DFT results

According to AM05, tetragonal YPd6Ga (P4/mmm) has a volume of 15.5 Å^3/atom.
At the GGA-PBEsol level, monoclinic NaSr2AcTe4 (P2/m) shows a volume of 35.8 Å^3/atom.
At the r2SCAN meta-GGA level, hexagonal BaZn2Al3 (P6/mmm) shows a volume of 20.8 Å^3/atom.
According to HSE06 hybrid DFT, rhombohedral Ba3SiS4O (R3m) has a volume of 28.0 Å^3/atom.
According to DFT-LDA, trigonal Sn2Sc2Te5 (P-3m1) has a volume of 29.3 Å^3/atom.
According to WC, tetragonal Ge2N2O (I4/mmm) has a volume of 13.8 Å^3/atom. In experiments on Ge2N2O (Cmc21), the volume is 13.68 Å³/atom (diffraction).
According to rVV10, orthorhombic SnPbSeTe (Pmn2_1) has a volume of 32.5 Å^3/atom.
At the GGA-PBEsol level, Lu2Ti2O7 (C2/m) (+3% uniaxial strain along [001]) shows a volume of 14.2 Å^3/atom.
According to HSE06 hybrid DFT, cubic Cs3OI (Pm-3m) has a volume of 40.9 Å^3/atom.
At the r2SCAN meta-GGA level, trigonal HfZr2C3 (P3m1) (+0.8% (0001) biaxial strain) shows a volume of 16.4 Å^3/atom.
According to r²SCAN+SOC, monoclinic TaGeSi (C2/c) has a volume of 15.4 Å^3/atom.
At the HSE06 hybrid DFT level, tetragonal Y2RuNi (P4/mmm) shows a volume of 19.3 Å^3/atom.